DFT results

Formula	Space group	System	Method	Remark	Volume [Å³ per atom]	experimental value
MgLa2Cu3Al4	P-4m2, tetragonal	-	r2SCAN+SOC	-	19.9	-
ordered Ba0.5Sr0.5MgSi	P4mm, tetragonal	uniaxially strained by -1.2% along [100]	MACE-MPA-0 (machine-learned potential)	-	27.2	-
ScRhGe	P-62m, hexagonal	-	hybrid DFT (HSE06)	-	16.3	-
SeOF2	P21/m	-	DFT (LDA)	-	14.1	SeOF2 (Pca21): volume = 16.44 Å³/atom (diffraction)
Ru6Al5Sn	Cmmm, orthorhombic	-	SG4	-	13.7	-
TaSiGe	P3_112, trigonal	-	DFT-PBEsol	-	15.0	-
Co6HfTaTiSi6	Fmm2, orthorhombic	at p = 5 GPa	DFT-PBEsol	-	12.3	-
K2MgC2O6	R-3m, rhombohedral	-	DFT-PBEsol	-	12.0	-
VPd2	Immm, orthorhombic	+2% biaxial strain parallel to (010)	MEAM (force field)	-	14.6	unstrained VPd2 (Immm): volume = 14.18 Å³/atom (diffraction)
ZrAu3S4	P-43m, cubic	-	DFT (LDA)	-	24.6	-
TiNb2WCo2	I4mm	+3% biaxial strain in the (001) plane	DFT-PBEsol	-	14.9	-
Sc2SbTe	R-3m, rhombohedral	-	DFT (r2SCAN)	-	25.6	-
Cu2Al5	R-3m, rhombohedral	+0.8% biaxial strain parallel to (0001)	SevenNet-l3i5 (machine-learned potential)	-	14.8	-
NbSi2O6	P-31m, trigonal	uniaxially strained by +1.5% along [0001]	SCAN+rVV10	-	9.1	-
PuIr2Si2	P4/nmm, tetragonal	uniaxially strained by +1.5% along [110]	MACE-MPA-0 (machine-learned potential)	not the ground state	17.1	-
SrAuBiSe3	P2_1/m, monoclinic	-	DFT-PBEsol	-	25.5	-
Ru3Ga2B2	Cmmm, orthorhombic	uniaxially strained by +2.4% along [001]	hybrid DFT (HSE06)	-	11.3	-
Pt2FeNi2Si2	C2/m, monoclinic	parallel spins	DFT (LDA)	-	12.0	-
ZnAl4Sb4Te	R3m	-	PET-OMAD-S (machine-learned potential)	-	28.9	-
Co4NiVS8	R3m, rhombohedral	+3% biaxial strain parallel to (0001)	DFT (r2SCAN)	-	15.6	-
Sr2BO3Br	P321	-	LAK	-	22.6	-
B2Sc3N4P	I-4m2, tetragonal	-	DFT (r2SCAN)	-	12.1	-
FeCo4Ni8	C2/m, monoclinic	at p = 6 GPa	MEAM (force field)	-	10.8	-
HfNb6C2N5	Imm2, orthorhombic	-	TM	-	11.0	-
Ba6SbP5	P31m, trigonal	-	hybrid DFT (HSE06)	-	34.9	-
Al2W2O7	C2/m, monoclinic	-	r2SCAN+SOC	-	11.1	-
Ni8PdAuSn2	P-1	at 5 GPa	SOGGA	-	12.3	-
beta-oxygen (O)	-	-	HSE06+D3(BJ)	-	18.8	-
MnCo2In	Fm-3m, cubic	-	DFT (r2SCAN)	-	13.5	-
SrPdNiAl5	Imm2, orthorhombic	-	DFT (r2SCAN)	-	18.2	-
Cr3Au	Pm-3n, cubic	-	WC	-	12.8	-
PbHg3S4	P-43m	-	MACE-MPA-0 (machine-learned potential)	-	29.3	-